1. Pd3CoAg2 [No. 123]: HSE06 hybrid DFT volume per atom 15 Å³/atom
2. strontium aluminate [No. 11]: r2SCAN meta-GGA volume per atom 11 Å³/atom; vs expt.: SrAl2O4 (P21): volume 13.71 Å³/atom (diffraction)
3. W3N2 [No. 166]: r²SCAN+SOC volume per atom 11 Å³/atom
4. WAl [No. 221]: EAM (force field) volume per atom 16 Å³/atom
5. K2HfF4BrCl [Cm], at 3 GPa: SevenNet-0 (machine-learned potential) volume per atom 20 Å³/atom
6. lithium iodide [No. 164], +1% uniaxial strain parallel to [1-100]: HSE06+D3 volume per atom 33 Å³/atom; vs expt.: unstrained LiI (Fm-3m): volume 27.00 Å³/atom (diffraction)
7. ScInSe2 [No. 194]: HSE03 volume per atom 26 Å³/atom
8. ZnTe [P-3m1]: r²SCAN+rVV10 volume per atom 28 Å³/atom; vs expt.: ZnTe (F-43m): volume 28.22 Å³/atom (diffraction)
9. SnGeO2 [P4mm], -3% biaxial strain in the (001) plane: rVV10 volume per atom 16 Å³/atom
10. Hf3TaO [No. 221], +3% uniaxial strain parallel to [110]: r²SCAN+SOC volume per atom 18 Å³/atom
11. B5As2Sb3 [Imm2]: DFT (PBEsol) volume per atom 16 Å³/atom
12. LiTlHfF6 [No. 149]: PET-OMat-S (machine-learned potential) volume per atom 18 Å³/atom
13. Fe5S4 [I4/m]: DFT (PBEsol) volume per atom 12 Å³/atom
14. MgF2 [Pa-3], at 8 GPa: DFT-LDA volume per atom 9 Å³/atom; vs expt.: MgF2 (P42/mnm) at ambient pressure: volume 10.87 Å³/atom (diffraction)
15. PbSi6C7 [No. 119]: GFN1-xTB (tight binding) volume per atom 12 Å³/atom
16. Zr2InS4 [No. 10]: MACE-MPA-0 (machine-learned potential) volume per atom 26 Å³/atom
17. Pb3CdSnTe5 [No. 160]: PET-OMAD-S (machine-learned potential) volume per atom 32 Å³/atom
18. VRuAs [No. 216]: r2SCAN meta-GGA volume per atom 16 Å³/atom
19. CdBe6S7 [No. 160]: DFT (PBEsol) volume per atom 15 Å³/atom
20. cobalt digermanide [No. 225]: r2SCAN meta-GGA volume per atom 15 Å³/atom
21. Fe2Co [Fd-3m]: EAM (force field) volume per atom 12 Å³/atom
22. Al3Ga2PAs4 [No. 44]: GFN1-xTB (tight binding) volume per atom 22 Å³/atom
23. Ba4Tl3InBiAs3 [No. 8]: r2SCAN meta-GGA volume per atom 36 Å³/atom
24. tungsten oxytribromide [No. 12], +1% uniaxial strain parallel to [100]: r²SCAN+rVV10 volume per atom 25 Å³/atom